Simulation summary

TaW3S4Se4 (space group Imm2), neutral native Ta interstitial, cell size N_atoms = 24 | r2SCAN meta-GGA | DOS within ~0.4 eV of EF: 0.267 states/eV per atom
lanthanum iron aluminum carbide (La2Fe2Al2C) (space group C2/m), (010)-oriented surface, 8.4 Å thick film | BEEF-vdW | work function φ: 3.8 eV
Li2HgBr4 (space group P-42m), neutral Br vacancy, 28-atom cell | rMGGAC | total magnetization of the cell: 1 μ_B | highest spin moment of any atom: 0.352 μ_B
intermetallic Mg3RhCu2In3(10-10) (space group P-62m), 6.6 Å thick film | DFT (PBEsol) | work function φ: 4.2 eV
TlSe-type indium monotelluride | HSE06 hybrid DFT (remark: doubtful) | calculated widest band gap in the vicinity of the Fermi level: 0.417 eV | calculated energy separation between the highest filled and lowest empty states: 0.417 eV [lab value: band gap = 0.22 eV (polycrystal, optical absorption)]
silver telluride (Ag3Te2) (space group P-42_1m), (001)-oriented surface, 5.1 Å thick film | r2SCAN meta-GGA | mean nearest-neighbor separation: 2.730 Å | extent of the slab's atomic coordinates along the surface normal: 3.452 Å | minimum atomic pair distance r_min: 2.717 Å
HfZrTa2Se8 (space group Cm), W substituting for Ta (site 2 of 2), 1 in 4 | r2SCAN-L | DOS within ~0.4 eV of EF: 0.366 states/eV per atom
intermetallic FeCoSn4(100) (space group I422), 6.3 Å thick film | DFT (PBEsol) | work function φ: 4.2 eV
indium gallium scandium oxide (In2GaScO6) (space group P1) | r2SCAN meta-GGA | calculated band gap Eg: 2.6 eV
intermetallic TaPt(110) (space group P4/mmm), 9.9 Å thick film | DFT-LDA (remark: doubtful: it includes the strain energy of another functional's geometry) | surface formation energy: 3.2 J m⁻²
CdGeTeO6(11-20) (space group P312), 7.6 Å thick film | HISS | calculated smallest direct gap: 3.197 eV
TiPtAu (space group I4mm), (110) surface, 11.8 Å film | r2SCAN+SOC | work function φ: 4.8 eV